Computed values

We ran DFT-r2SCAN on KInCl$_{3}$F (No. 182) and found that its calculated E$_{g}$^dir is 4.52 eV.

In experiments on RhBe2 (phase not stated), the density is 6.775 g/cm³ (X-ray density). When RhBe2 (Fd-3m) is calculated with DFT-PBEsol, the mass density is 7.10 g/cm3 and the total density of states (TDOS) at E$_{F}$ is 0.46 per eV per atom.

When MgTa$_{3}$H$_{4}$ (No. 10) is calculated with DFT-r2SCAN, the volume per atom is 10.4 A^3/atom.

We ran DFT-r2SCAN on Li$_{2}$CoAl$_{2}$Si (No. 156) and found that its volume per atom is 12.2 A^3/atom.

We ran DFT-r2SCAN on GaRhO$_{3}$ (No. 161) and found that its mass density is 7.22 g/cm3, its decomposition energy ΔE$_{d}$ (compound minus competing phases) is 16 meV per atom and its crystal binding energy relative to isolated atoms is 4.83 eV atom⁻¹.

We ran r²SCAN with spin-orbit coupling on Ba$_{2}$HfZrO$_{6}$ (No. 225) and found that its r2SCAN+SOC band gap is 3.88 eV.

When Cu$_{2}$HgO$_{4}$ (No. 88) is calculated with DFT-r2SCAN, the mass density is 8.38 g/cm3, the decomposition energy ΔE$_{d}$ (compound minus competing phases) is 0 meV per atom and the crystal binding energy relative to isolated atoms is 3.36 eV atom⁻¹.

Measurements on BiSI (Pnma) find a smallest direct gap of 1.63 eV (room-temperature photoluminescence peak) and a density of 6.87 g/cm³ (298 K, X-ray). When BiSI (P3m1) is calculated with HSE06+D3, the calculated E$_{g}$^dir is 2.53 eV, the mass density is 6.63 g/cm3 and the decomposition energy ΔE$_{d}$ (compound minus competing phases) is 62 meV per atom.